Calculated properties

[DFT-HSE06] V2NbGa2 [#127], uniaxial strain ∥ [110]: -0.8%: mean atomic volume = 14.7 Å3/atom
[r²SCAN+rVV10] Sb4S3 [#166], +2% biaxial strain parallel to (0001): mean atomic volume = 26.6 Å3/atom
[DFT-PBEsol] NiAs-type ScTe [P63/mmc]: electronic DOS in a window of about ±0.2 eV centered on the Fermi energy = 0.791 states/eV per atom
[DFT-PBEsol] SnGeIn4Se8 [R3m]: cell length a = 8.176 Å, cell length c = 19.76 Å, D_calc = 5.586 g cm⁻³, mean nearest-neighbor separation = 2.666 Å
[mBJ] Cs6BiSbSe6 [#160]: onset energy of strong light absorption (abs. coeff. 10/μm) = 3.016 eV, R(589 nm) = 14.45 %, refractive index at a wavelength of 589 nm = 2.226, k at 589 nm = 0.000, refractive index at a wavelength of 193 nm = 1.904, k at 193 nm = 1.332
[MACE-MPA-0 (machine-learned potential)] RbKMgSnTe4 [#93]: shear sound speed (polycrystalline) = 1.339 km/s, Debye temperature from elastic wave velocities = 134.9 K
[DFT-HSE06] SbB3P3As [#8], lattice parameters set to AlB3P3As values: calculated band gap = 0.00 eV
[DFT-PBEsol] W6CoMn2Ni3 [P4mm]: D_calc = 15.25 g cm⁻³, mean nearest-neighbor separation = 2.628 Å, cell length a = 2.637 Å, cell length c = 22.67 Å, average of the 12 shortest interatomic distances from the W site = 2.649 Å
[Hartree-Fock] CrAlF6 [Fm-3m]: maximum site-projected spin moment = 2.915 Bohr magnetons
[DFT (LDA)] CaAu2GeS2Se2 [C2]: electron band mass = 0.30 m_e
[BEEF-vdW] Ag13In3 [Amm2], -1% uniaxial strain along [100]: calculated band gap = 0.00 eV
[DFT-PBEsol] Sc2Fe2Al [#71]: net spin moment = 0.20 Bohr magnetons per atom
[DFT-HSE06] InGaAl4Bi2Sb4 [Cm]: mean atomic volume = 31.1 Å3/atom
[DFT-r2SCAN] AuGa2PSe2 [#119]: onset energy of strong light absorption (abs. coeff. 10/μm) = 1.477 eV, R(589 nm) = 29.55 %, refractive index at a wavelength of 589 nm = 3.237, refractive index at a wavelength of 193 nm = 2.336, k at 193 nm = 2.146
[OFR2] ZnZr4In5 [#123], lattice parameters set to MgZr4In5 values: calculated band gap = 0.00 eV
[DFT-PBEsol] Ba2SiTeSe3 [P21/m]: ΔE_f = -1.39 eV per atom
[SevenNet-0+D3(BJ) (machine-learned potential)] Sr3In3Ge2TaO14 [#150]: mean atomic volume = 15.1 Å3/atom
[DFT-r2SCAN] NiGe [P213], +1% uniaxial strain along [111]: mean atomic volume = 12.8 Å3/atom [measured: unstrained NiGe (Pnma): volume = 13.40 Å³/atom (diffraction)]
[rev-vdW-DF2] rock-salt cadmium oxide: mean atomic volume = 13.5 Å3/atom [measured: volume = 12.94 Å³/atom (diffraction)]
[DFT (LDA)] Sn9Si7 [P3m1] (remark: doubtful: it includes the strain energy of another functional's geometry): ΔE_f = 0.18 eV per atom
[r²SCAN+D3(BJ)] RuSe2 (ruthenium diselenide) [#194]: incompressibility = 53 GPa
[PET-MAD-S 1.6 (machine-learned potential)] Gd2S3-type yttria, -0.8% biaxial strain parallel to (001): mean atomic volume = 12.7 Å3/atom [measured: unstrained Y2O3 (Ia-3): volume = 14.81 Å³/atom (diffraction)]
[vdW-DF2] MgAuP [#194], at 8 GPa: electronic DOS in a window of about ±0.2 eV centered on the Fermi energy = 0.230 states/eV per atom
[rev-vdW-DF2] CdSe (cadmium selenide) [#166] (remark: doubtful: the gap is so narrow that the bands may be inverted): electron band mass = 0.06 m_e [measured: CdSe (phase not stated): electron mass = 0.13 m_e (300 K, zincblende and wurtzite not distinguished)]
[MACE-MPA-0 (machine-learned potential)] fluorite-type neptunium dihydride, biaxially strained by +2.4% in the (001) plane, cell otherwise fixed (remark: not the ground state): strain energy per atom = 5.389 meV atom⁻¹, direction-averaged in-plane stress σ_ip (positive for tension) = 2.955 GPa
[RPA@PBEsol] MnZnB [#65] (remark: doubtful: it includes the strain energy of another functional's geometry): ΔE_f = -0.15 eV per atom
[DFT-HSE06] UNi5Si3 [#123]: calculated band gap = 0.00 eV
[DFT-PBEsol] TlCuO2 [#194], +1.5% biaxial strain parallel to (0001) (remark: doubtful: the average over energy may be far from the value at the Fermi level itself, and can even change the other way): electronic DOS in a window of about ±0.2 eV centered on the Fermi energy = 0.685 states/eV per atom
[DFT-PBEsol] Cd5HgS3Te3 [Cm], +0.8% biaxial strain in the (001) plane (remark: doubtful: the gap is so narrow that the bands may be inverted): electron band mass = 0.05 m_e
[DFT-PBEsol] LiMoPO [#51], +1.2% biaxial strain parallel to (100): mean atomic volume = 14.3 Å3/atom
[optB88-vdW] TaRu3 [#221]: elastic tensor component C44 = 174.1 GPa, ν (Hill average) = 0.303, polycrystalline longitudinal sound velocity = 5.835 km/s, shear sound speed (polycrystalline) = 3.101 km/s, Debye temperature from elastic wave velocities = 419.3 K
[DFT-r2SCAN] SrCuF4 [#63]: ΔE_f = -2.95 eV per atom